Computed values

r2SCAN+rVV10 gives TaNbPt2Se6Te2 (P3m1) a DOS near EF (about ±0.4 eV) of 0.339 states/eV per atom.
HSE06+D3 predicts that C3H5N9 (P-1) (+2% (001) biaxial strain) has a calculated band gap of 4.65 eV.
DFT-HSE06 predicts that HfSn2SSe5 (P3m1) has a calculated Eg (direct) of 1.662 eV.
DFT-r2SCAN gives Co2Ag2Ir3 (Cm) (+1.6% (001) biaxial strain) (remark: doubtful) a cell volume per atom of 14.7 A^3/atom.
MS-PBEl gives Al8C2S7O (Cm) (+1.5% (010) biaxial strain) (remark: doubtful) a hole effective mass mh* harmonically averaged over directions of 0.898 mₑ.
WC predicts that Zr3CrIn2C2 (P3m1) has a net magnetization of 0.22 μ_B/atom.
r2SCAN+rVV10 gives CuO (Cmce) a DOS near EF (about ±0.4 eV) of 0.706 states/eV per atom.
DFT (LDA) gives NiAs-type MgS (P63/mmc) (remark: doubtful: it includes the strain energy of another functional's geometry) a relative energy vs. the P63mc polymorph of -56.57 meV atom⁻¹.
LAK predicts that NbWAl6 (Cmmm) has a DOS near EF (about ±0.4 eV) of 0.317 states/eV per atom.
DFT (LDA) predicts that CdAsI (P21/m) (using the CdSbI cell parameters) has a DOS near EF (about ±0.2 eV) of 0.235 states/eV per atom.
r2SCAN+rVV10 gives Sc2C (P-3m1) (-2.25% biaxial strain in the (0001) plane, other dimensions held) a DOS near EF (about ±0.2 eV) of 0.693 states/eV per atom, a mean Fermi velocity ⟨vF⟩ of 2.272 10⁵ m/s, an energy relative to the unstrained structure of 15.45 meV atom⁻¹ and a mean in-plane stress (negative in compression) of -6.414 GPa.
DFT-HSE06 predicts that In2Ti2O7 (C2/m) has a cell volume per atom of 13.7 A^3/atom.
DFT-PBEsol gives MgLa2SiS6 (R-3) a calculated Eg (direct) of 1.296 eV.
HSE06@PBE gives HBr (I4mm) a calculated Eg (direct) of 5.413 eV.
DFT-r2SCAN gives SrCu7O12 (Im-3) a DOS near EF (about ±0.4 eV) of 0.466 states/eV per atom.
PET-OMat-S (machine-learned potential) gives MgAgP (P4/nmm) a formation energy from the elements of -0.28 eV per atom.
rev-vdW-DF2 predicts that ZrP2O6H2 (P-3m1) (using the ZrP2O6F2 cell parameters) has a modulus of rigidity (Hill average) of 18.62 GPa, a VRH Young's modulus of 45.11 GPa, an elastic constant C11 of 145.5 GPa, an elastic constant C12 of 48.08 GPa and an elastic constant C13 of 5.05 GPa.
mTASK gives AuInGeSe2S2 (C2) (uniaxially strained by -1.6% along [100]) a conduction-band effective mass of 0.22 mₑ.
DFT-PBEsol predicts that rhombohedral BiFeO3 (R3c) (-2% biaxial strain in the (11-20) plane) (remark: doubtful) has a hole effective mass mh* harmonically averaged over directions of 3.199 mₑ.
SG4 gives CdN3 (P21/c) (at 8 GPa) a calculated Eg (direct) of 0.679 eV.
DFT-r2SCAN predicts that YTi2N3 (I4/mmm) (+2% biaxial strain in (001), no Poisson relaxation) (remark: doubtful: the average over energy may be far from the value at the Fermi level itself, and can even change the other way) has a DOS near EF (about ±0.2 eV) of 0.424 states/eV per atom.
MACE-MPA-0 (machine-learned potential) predicts that Y2NiZnO6 (R-3) (remark: without LO-TO splitting) has a highest Γ-point phonon frequency of 523 1/cm.
OFR2 predicts that Ni2Pd8Ga (C2/m) (ferromagnetic) has a net magnetization of 0.27 μ_B/atom.
DFT-HSE06 gives CdIrSn2 (Cmcm) a calculated band gap of 0.00 eV.
rev-vdW-DF2 predicts that TiSe2 (P63mc) (at 4 GPa) has a cell volume per atom of 20.2 A^3/atom. When TiSe2 (P-3m1) at ambient pressure is measured, the volume is 21.80 Å³/atom (diffraction).
DFT-r2SCAN predicts that La6ZrNbBi10 (P-31m) has a formation energy from the elements of -0.92 eV per atom.
DFT-PBEsol gives TaSiSe2 (P63/mmc) a bulk elastic modulus of 75 GPa.
PET-OMAD-S (machine-learned potential) gives MgCd2ZnTe4 (Pmm2) a formation energy from the elements of -0.49 eV per atom.
r2SCAN+rVV10 predicts that Cu2InNiF8 (Cmmm) (remark: doubtful: it includes the strain energy of another functional's geometry) has a formation energy from the elements of -2.16 eV per atom.
rMS-RPBEl gives MnBAsO (Pmc21) a largest single-site spin moment (m_max) of 3.762 μ_B.
DFT-r2SCAN gives Ti3TaAl2C2 (P3m1) (+1.5% biaxial strain in (10-10), no Poisson relaxation) a DOS near EF (about ±0.2 eV) of 0.352 states/eV per atom, an energy relative to the unstrained structure of 7.413 meV atom⁻¹ and a mean in-plane stress (negative in compression) of 5.606 GPa.
DFT-r2SCAN gives InTeS (P21/c) a formation energy from the elements of -0.49 eV per atom.